DFT results

## a bilayer of GaSe-type In2SSe (Se-In-In-S from the bottom) on InSe in AbbA BccB stacking, sites lettered from the bottom, anions in capitals, strained to a common lattice
r2SCAN+rVV10 results
remark: not checked against measurements
theoretical band gap: 1.6 eV

## perovskite SrTiO3, (110) film clamped to the lattice of SrMoO3, space group Cc
LDA results
remark: not checked against measurements
theoretical band gap: 2.0 eV

## polar orthorhombic (Pca21) HfO2 with In on 3.12% of the cation sites and Nb on 3.12% of the cation sites, stress-free, one quasi-random Hf30InNbO64 cell, uniform polarization reversal with the polar and spacer layers swapping roles
HSE06 on r2SCAN+rVV10 geometries results
theoretical band gap (at the transition state): 5.1 eV

## Zr-doped wurtzite Al0.75Sc0.25N with Zr on 12.5% of cation sites and charge-compensating vacancies on 4.17% of cation sites, cell and ions relaxed to zero stress, single Al28Sc12Zr6N48 SQS cell
HSE06 results
remark: this method missed its lab check
theoretical band gap (counting any defect levels): 3.6 eV

## In-doped zinc-blende Al0.75Sc0.25N (12.5% of cations replaced), cell and ions relaxed to zero stress, single Al30Sc12In6N48 SQS cell
r2SCAN+rVV10 results
remark: the same calculation in HSE06 missed its lab check
theoretical band gap (counting any defect levels): 3.3 eV

## (Zn, Zr)-codoped w-GaN with Zn on 12.5% and Zr on 12.5% of cation sites, zero stress, single Ga36Zn6Zr6N48 SQS, lowest-energy unconstrained switching path found, 48 f.u. reversed
HSE06 on r2SCAN+rVV10 geometries results
theoretical band gap (at the transition state): 2.5 eV

## HfO2:Gd,Sc (Pbcn, cation fractions 6.25% Gd and 6.25% Sc, compensating V_O on 3.12% of O sites), cell and ions relaxed to zero stress, single Hf28Gd2Sc2O62 SQS cell
r2SCAN+rVV10 results
remark: not checked against measurements; 4f levels left out
theoretical band gap (counting any defect levels): 4.0 eV

## o-HfO2 (Pca21) with 6.25 cation % Al filled layer by layer into adjacent cation planes stacked along [001] and compensating vacancies at 1.56% of the O positions, mechanically free Hf30Al2O63 cell, single-domain switching, spacer layers turning polar and polar layers nonpolar
HSE06 on r2SCAN+rVV10 geometries results
remark: another path to the same state is lower
theoretical band gap (at the transition state): 5.7 eV

## layered hexagonal GaN doped with 33.3 cat% Yb, held flat, cell and ions relaxed to zero stress, single Ga32Yb16N48 SQS cell
HSE06 on r2SCAN+rVV10 geometries results
remark: this method missed its lab check; 4f levels left out
theoretical band gap (counting any defect levels): 2.2 eV

## orthorhombic Pca2_1 HfO2:Zr with Zr on 25% of cation sites and the dopants put into adjacent cation planes in turn, the planes normal to the polar phase's c axis, Hf24Zr8O64 cell at its equilibrium lattice parameters
HSE06 on r2SCAN+rVV10 geometries results
theoretical band gap (counting any defect levels): 5.7 eV

## Ruddlesden–Popper Ti2Sr3O7
LDA results
remark: this method missed its lab check
theoretical band gap: 1.9 eV
expt.: band gap = 3.14 eV (powder, UV-visible diffuse reflectance)

## Sc- and F-doped o-Hf0.5Zr0.5O2 (Pca2₁), Sc on 6.25% of cation sites and F on 3.12% of anion sites, cell and ions relaxed to zero stress, single Hf15Zr15Sc2O62F2 SQS cell
HSE06 results
remark: not checked against measurements
theoretical band gap (counting any defect levels): 5.7 eV

## perovskite SrHfO3 with 1 Hf replaced by Si in a supercell of 8 formula units, fully relaxed, space group R-3
HSE06 on r2SCAN+rVV10 geometries results
remark: not checked against measurements
theoretical band gap: 5.7 eV

## polar Pca2₁ phase of Hf0.5Zr0.5O2 with 3.12 cat.% Te, zero stress, single Zr16Hf15TeO64 SQS, lowest-energy unconstrained switching path found, 32 f.u. reversed
HSE06 on r2SCAN+rVV10 geometries results
theoretical band gap (at the transition state): 4.5 eV

## cubic rocksalt (B1) Ga0.75Sc0.25N with 8.33% aluminum substitution on the cation sublattice, cell and ions relaxed to zero stress, single Ga32Sc12Al4N48 SQS cell
HSE06 on r2SCAN+rVV10 geometries results
remark: this method missed its lab check
theoretical band gap (counting any defect levels): 2.9 eV

## (Sr, Ge)-codoped w-GaN with Sr on 25% and Ge on 25% of cation sites, cell and ions relaxed to zero stress, single Ga24Sr12Ge12N48 SQS cell
HSE06 results
remark: this method missed its lab check
theoretical band gap (counting any defect levels): 1.4 eV

## Pbca ZrO2 doped with 6.25% Al on the cation sublattice, with 1.56% charge-compensating plus 1.56% uncompensated vacancies on the O sublattice, cell and ions relaxed to zero stress, single Zr30Al2O62 SQS cell
HSE06 on r2SCAN+rVV10 geometries results
remark: not checked against measurements
theoretical band gap (counting any defect levels): 2.3 eV

## Al,Ge-codoped m-ZrO2 (P21/c), 12.5% Al and 6.25% Ge per cation site, compensating V_O on 3.12% of O sites, cell and ions relaxed to zero stress, single Zr26Al4Ge2O62 SQS cell
HSE06 results
remark: not checked against measurements
theoretical band gap (counting any defect levels): 5.2 eV

## indium-doped o-HfO2 (Pbcn), dopant content 6.25% of cation sites, compensating oxygen-vacancy content 1.56% of oxygen sites, cell and ions relaxed to zero stress, single Hf30In2O63 SQS cell
PBEsol results
remark: not checked against measurements
theoretical band gap (counting any defect levels): 3.3 eV

## SrTiO3-based perovskite alloy with 3 Y on the Sr sublattice and 3 Al on the Ti sublattice per 8 formula units, single SQS, zero stress, space group P1
HSE06 on r2SCAN+rVV10 geometries results
remark: not checked against measurements
theoretical band gap: 3.8 eV

## wurtzite AlN with Mg on 4.17% of the cation sites and Zr on 4.17% of the cation sites, stress-free, one quasi-random Al44Mg2Zr2N48 cell
PBEsol results
remark: the same calculation in HSE06 missed its lab check
theoretical band gap (counting any defect levels): 3.6 eV

## antiparallel bilayer of CdI2-type ZnCl2 on H-MoTe2 in AbA BaC stacking, stacking listed bottom to top, anions in uppercase, layers strained to a common in-plane lattice constant
optB86b-vdW results
remark: not checked against measurements
theoretical band gap: 1.1 eV

## the 180° domain wall on (100) in polar orthorhombic (Pca21) ZrO2, with the tetragonal pattern kept and the polar layers shifted by half a cell, strained across the polar axis by 0% along a and -3% along b
r2SCAN+rVV10 results
remark: not checked against measurements
theoretical band gap (of a single domain, on the supercell's k-mesh): 4.3 eV
theoretical band gap (with the walls, on the supercell's k-mesh): 4.3 eV
valence band edge relative to a single domain's: 0.04 eV
conduction band edge relative to a single domain's: 0.04 eV

## P42/nmc-phase ZrO2 with 3.12% La and 3.12% Y cation substitution, compensated by vacancies on 1.56% of the O sites, cell and ions relaxed to zero stress, single Zr30LaYO63 SQS cell
HSE06 on r2SCAN+rVV10 geometries results
remark: not checked against measurements
theoretical band gap (counting any defect levels): 5.6 eV